Calculated properties

Within HSE06@PBE, an ordered Hf<sub>0.5</sub>Zr<sub>0.5</sub>O<sub>2</sub>(010) slab [P2<sub>1</sub>/m] (7.2 Å film) is found to have an IP of 7.2 eV.

The (100) surface of ZrSiS [P4/nmm] (3.5 Å film) was studied in PBE (remark: doubtful: it includes the strain energy of another functional's geometry), where its surface energy γ equals 1.0 J/m^2.

The (010) surface of Mg2ZnSi3N6 [Cm] (9.2 Å film) was studied in r2SCAN, where its IP equals 4.9 eV.

Within PBEsol, ZrPtS<sub>4</sub> [Imma] is found to have a directional harmonic mean hole mass ⟨1/m<sub>h</sub>*⟩⁻¹ of 0.706 m_e.

Within r2SCAN+D3(BJ), a chlorine-on-selenium substitution (site 1 of 4) in BiSbSe<sub>2</sub>Te [Cm] (1 in 12) (remark: doubtful) is found to have a cell length a of 7.354 Å and a b-axis length of 12.54 Å.

Within r2SCAN, the (11-20) surface of Ga2NP [P3m1] (7.0 Å film) is found to have a mean nearest-neighbour distance of 1.996 Å, a distance between the top and bottom atomic planes of the slab of 6.327 Å and a smallest interatomic separation of 1.850 Å.

Within PBE+D3, Al2GaInO8Si [Cm] is found to have a directional harmonic mean hole mass ⟨1/m<sub>h</sub>*⟩⁻¹ of 2.705 m_e and a ΔH<sub>mix</sub> relative to Ga<sub>2</sub>Al<sub>2</sub>SiO<sub>8</sub> (C2/m) and In<sub>2</sub>Al<sub>2</sub>SiO<sub>8</sub> (C2/m) of 16.32 meV atom⁻¹.

As measured, Mg0.5Cd0.5Ag (Fm-3m) has a = 6.639 Å (diffraction). Within PBEsol, ordered Mg<sub>0.5</sub>Cd<sub>0.5</sub>Ag [Fm-3m] is found to have a cell length a of 6.585 Å, a calculated density of 8.197 g cm⁻³, a mean nearest-neighbour distance of 2.852 Å and a smallest interatomic separation of 2.852 Å.

L12 Pt<sub>3</sub>Fe [Pm-3m] was studied in revPBE (remark: not the ground state; doubtful), where its N(E) within ~0.4 eV of E<sub>F</sub> equals 0.981 states/eV per atom and its spin polarization P close to the Fermi level equals -33.53 %.

The (100) surface of GaAl2SbAs2 [I-4m2] (4.2 Å film) was studied in r2SCAN, where its E<sub>vac</sub> − E<sub>CBM</sub> equals 3.8 eV.

Within PET-OMat-S (machine-learned potential), an ordered In<sub>0.5</sub>Ga<sub>0.5</sub>(110) slab [Pm-3m] (7.5 Å film) is found to have a surface energy γ of 0.3 J/m^2.

An atomically thin sheet of berndtite (SnS<sub>2</sub>) [P-3m1] (3 layers) was studied in PBE+D3(BJ), where its mean nearest-neighbour distance equals 2.586 Å, its distance between the outermost atomic planes equals 14.61 Å and its average layer spacing d<sub>avg</sub> equals 5.822 Å.

a HfVSi<sub>4</sub>(010) slab [Amm2] (3.6 Å film) was studied in PBE, where its vacuum work function equals 4.5 eV.

The (11-20) surface of NaYAsBr [R3m] (4.1 Å film) was studied in HSE06@PBE, where its E<sub>vac</sub> − E<sub>CBM</sub> equals 2.4 eV.

A neutral phosphorus-site vacancy in Al<sub>2</sub>NP [R3m] (28-atom cell) was studied in HSE06, where its theoretical gap between the highest occupied and lowest unoccupied levels equals 0.595 eV, its total spin moment per cell equals 0.997 Bohr magnetons and its largest single-site spin moment (m<sub>max</sub>) equals 0.135 Bohr magnetons.

Within PBE, a tin-on-indium substitution (site 2 of 2) in ordered In<sub>0.4</sub>Ga<sub>0.4</sub>Al<sub>0.2</sub>Sb [Cm] (1 in 6) is found to have a theoretical gap between the highest occupied and lowest unoccupied levels of 0.000 eV.

In experiments on In0.5Ga0.5P (R3m), the band gap is 1.8 eV (spontaneously ordered sample, approximate value). CuPt-type In<sub>0.5</sub>Ga<sub>0.5</sub>P was studied in mBJ, where its theoretical largest spacing between adjacent energy levels near the Fermi level equals 1.696 eV and its theoretical gap between the highest occupied and lowest unoccupied levels equals 1.696 eV.

Within PBEsol, a neutral silicon-on-germanium antisite (next to 2 Ge and 2 Si) in ordered Sn<sub>0.25</sub>Si<sub>0.25</sub>Ge<sub>0.5</sub> [Pmm2] (32-atom cell, from the pure elements) (remark: doubtful) is found to have a formation enthalpy of 0.1 eV.

Within PBE, a Pt<sub>2</sub>InAs(100) slab [Pmn2<sub>1</sub>] (7.4 Å film) is found to have a vacuum work function of 4.6 eV.

a L10 MnGa(110) slab [P4/mmm] (5.8 Å film) was studied in r2SCAN, where its vacuum work function equals 4.5 eV.

CrTiHfN<sub>3</sub> [Imm2] was studied in r2SCAN, where its magnetic moment per atom equals 0.4 μ_B/atom.

Within LDA, V<sub>2</sub>SnMoO<sub>8</sub> [Immm] is found to have a magnetic moment per atom of 0.3 μ_B/atom.

Within PBE0@PBE, an atomically thin sheet of 1T-HfS<sub>2</sub> [P-3m1] (3 layers) is found to have a theoretical direct band gap of 3.673 eV.

A neutral Si vacancy (next to 3 Co and 1 Ni) in Co3NiSi8 [Cmmm] (24-atom cell) was studied in r2SCAN, where its N(E) within ~0.4 eV of E<sub>F</sub> equals 0.338 states/eV per atom.

Within r2SCAN+rVV10, an atomically thin sheet of SnSe<sub>2</sub> is found to have an IP of 6.4 eV.

A neutral selenium-site vacancy in AgSnSe<sub>2</sub> [R-3m] (28-atom cell) was studied in PBEsol, where its N(E) within ~0.4 eV of E<sub>F</sub> equals 0.320 states/eV per atom.

a hexagonal GeO<sub>2</sub>(0001) slab (5.8 Å film) was studied in RPBE, where its E<sub>vac</sub> − E<sub>CBM</sub> equals 6.2 eV.

Within PBEsol, a NbVC(010) slab [P2<sub>1</sub>/m] (6.0 Å film) is found to have a vacuum work function of 3.5 eV.

Within PBEsol, HfZr<sub>2</sub>N<sub>3</sub> [P-3m1] is found to have a cell length a of 3.204 Å, a c of 7.866 Å, a calculated density of 9.571 g cm⁻³, a mean nearest-neighbour distance of 2.252 Å and a smallest interatomic separation of 2.240 Å.

Within MACE-MPA-0+D3(BJ) (machine-learned potential), In4Se3S [Pm] is found to have a volume of 29 Å³/atom.

The (11-20) surface of ZnSnN2 [R3m] (5.1 Å film) was studied in LDA, where its IP equals 5.4 eV.

A chlorine-on-tellurium substitution in ordered MoS<sub>0.5</sub>SeTe<sub>0.5</sub> [P3m1] (under +1.6% of biaxial strain in the (0001) plane, 1 in 4) was studied in LDA, where its energy of substitution equals -0.5 eV.